monoclinic Fe3Pt2Ni5 [C2/m], (001)-plane biaxial strain: +4.5% by LDA => net magnetic moment μ 1.2 Bohr magnetons per atom
BiVAs2Cl2 [Pm], on the lattice of LuVAs2Cl2 by r²SCAN+rVV10 => net magnetic moment μ 0.3 Bohr magnetons per atom
trigonal InScMn2O6 [P-3m1] by PBE => net magnetic moment μ 0.8 Bohr magnetons per atom
cubic VAg3 [Pm-3m], ε_[111] = -0.5%, uniaxial by PBE => net magnetic moment μ 0.9 Bohr magnetons per atom
B2 CoSi by PBEsol => net magnetic moment μ 0.3 Bohr magnetons per atom
Ni [Fm-3m] by AM05 => net magnetic moment μ 0.6 Bohr magnetons per atom [experiment: saturation moment per atom = 0.604 μB (fcc, 0 K)]
FeCo3 [Pmm2], +0.5% biaxial strain in the (001) plane by TPSS => net magnetic moment μ 1.8 Bohr magnetons per atom
MnSnBi [Fmmm], -1.5% biaxial strain in the (010) plane by PBE => net magnetic moment μ 1.0 Bohr magnetons per atom
SrMgVO4 [I4mm], at 15 GPa by optB88-vdW => net magnetic moment μ 0.1 Bohr magnetons per atom
GdCo3B2 [P6/mmm], +1.5% uniaxial strain along [0001] by PBEsol => net magnetic moment μ 1.2 Bohr magnetons per atom [experiment: unstrained GdCo3B2 (P6/mmm): saturation moment per atom = 1.15 μB (magnetization)]
monoclinic NaLiTiCoO4 [Cm], sheared by +4.5% between the [001] and [010] axes by PW91 => net magnetic moment μ 0.4 Bohr magnetons per atom
hexagonal Y3NiAlS7 [P6_3], (0001)-plane biaxial strain: -2% by PBE (remark: not the ground state; doubtful) => net magnetic moment μ 0.0 Bohr magnetons per atom